First-principles data

FePtPdNi (Pmmm), +2% biaxial strain in the (001) plane / MACE-MPA-0 (machine-learned potential) / volume: 13.9 Å³ per atom
Rb5NaSe3 (P-62m) / PET-OMAD-S (machine-learned potential) (remark: without LO-TO splitting) / top zone-centre optical mode: 229 1/cm
In2PAs (P-4m2) / DFT (PBE) / volume: 28.0 Å³ per atom
TiNi15Al4 (P4/mmm, #123), -0.75% isotropic strain within the (110) plane / DFT (PBEsol) / volume: 10.8 Å³ per atom
TiWS2Se2, 2D slab / DFT (PBE) / work function φ: 5.78 eV
Ca2Ag3Ga3 (Pm, #6), +1.5% isotropic strain within the (010) plane / DFT (PBEsol) / DOS within ~0.2 eV of E_F: 0.483 states/eV per atom
NaAsF4 (R-3m) / DFT-LDA (remark: doubtful) / electron band mass: 1.81 mₑ
BaGaGeH (P3m1) / PBE+D3 (remark: without LO-TO splitting) / top zone-centre optical mode: 1104 1/cm
hawleyite (CdS) / DFT (PBE) (remark: without LO-TO splitting) / top zone-centre optical mode: 216 1/cm; vs lab value: CdS (F-43m): highest zone-centre phonon = 246 cm⁻¹ (film, 4.1 nm, 100 K, in situ resonant Raman)
SnSi5C6 (P3m1, #156), +1.5% isotropic strain within the (10-10) plane / PET-MAD-S 1.6 (machine-learned potential) / total energy per atom referenced to zero strain: 7.368 meV per atom / mean in-plane stress (negative in compression): 6.833 GPa
HgZn3S2Se2 (P3m1, #156) / Stillinger-Weber (force field) / wavenumber of the lowest-lying optical phonon at the Brillouin zone centre (negative if imaginary): 44.10 1/cm
cubic BaTiO3 (Pm-3m, #221), relaxed from Pm-3m / DFT (PBE) / ΔE_f: -3.07 eV atom⁻¹; vs lab value: BaTiO3 (tetragonal, P4mm): formation enthalpy = -1641 kJ/mol
WTi2SnS8 (C2/m, #12) / PET-MAD-S 1.6 (machine-learned potential) / ΔE_f: -1.03 eV atom⁻¹
B2NP (R3m) / DFT (PBE) / wavenumber of the lowest-lying optical phonon at the Brillouin zone centre (negative if imaginary): 297.0 1/cm
CaZnO2 (C2/m, #12) / DFT (PBEsol) / G_H: 61.61 GPa / VRH-averaged elastic modulus E: 158.9 GPa / VRH Poisson's ratio: 0.289 / longitudinal sound velocity v_l (polycrystalline): 6.536 km s⁻¹ / S-wave velocity of the polycrystalline material: 3.560 km s⁻¹
ScAlO3 (R3, #146), R3 site ordering, fraction of unlike pairs = 50% / SevenNet-0 (machine-learned potential) / G_H: 89.93 GPa / VRH-averaged elastic modulus E: 233.9 GPa / highest phonon frequency at q = 0 for the cell used in the calculation: 732.2 1/cm / energy relative to the R3c ordering: 27.97 meV per atom; vs lab value: ScAlO3 (perovskite, Pnma): shear modulus = 140 GPa (isotropic aggregate value)
InGaSb2 (P3m1, #156), under an applied pressure of 1 GPa / DFT (PBE) (remark: without LO-TO splitting) / top zone-centre optical mode: 200 1/cm
Ta2TiC3 (P-3m1, #164) / DFT (PBE) / density ρ: 11.31 g/cm³ / average nearest-neighbor distance: 2.212 Å / cell length a: 3.141 Å / lattice constant c: 7.660 Å / average Ti-site bond length (6 nearest neighbors): 2.202 Å
cubic perovskite KNiF3 (Pm-3m), -0.75% biaxial strain in the (001) plane / DFT (PBEsol) (remark: not the ground state) / magnetic moment per atom: 0.40 μB/atom
Hf4Zr3C3N4 (I4mm, #107) / PET-MAD-S 1.6 (machine-learned potential) / K_0: 215 GPa
Ga4SeS3, sheet, +0.8% uniaxial strain in its plane, at right angles to a shortest lattice vector / r²SCAN+D3(BJ) / electron band mass: 0.22 mₑ
Cd3HgZn2Se6 (Cm) / HSE06@PBE / theoretical minimum direct band gap: 1.166 eV
Ta2NbMoC4 (Cm, #8), +2.4% isotropic strain within the (001) plane / DFT (PBE) / cell length a: 10.65 Å / b-axis lattice constant: 3.218 Å / lattice constant c: 5.415 Å / density ρ: 10.88 g/cm³ / average nearest-neighbor distance: 2.204 Å / shortest C–neighbor distance in the first coordination shell: 2.183 Å
PbNb2S6, sheet / DFT (PBEsol) (remark: doubtful) / DOS within ~0.2 eV of E_F: 0.284 states/eV per atom